First-principles data

## Ca2SnSiO6 (C2/m)
r²SCAN+D3(BJ)-ATM results
average volume per atom: 10.7 Å³/atom

## Ni2ZnSn3Pb (Cm)
HSE06 results
average volume per atom: 20.1 Å³/atom

## MgVGe (P4/nmm)
PBEsol results
average volume per atom: 16.4 Å³/atom

## TcCl3 (C2/m)
rVV10 results
average volume per atom: 21.7 Å³/atom
observed: volume = 21.35 Å³/atom (100 K, diffraction)